Computed values

anticotunnite lithia, +0.5% uniaxial strain along [010] by r²SCAN+D4 → V/N 7.5 Å³ per atom; vs lab value: unstrained Li2O (Fm-3m): volume = 8.23 Å³/atom (diffraction)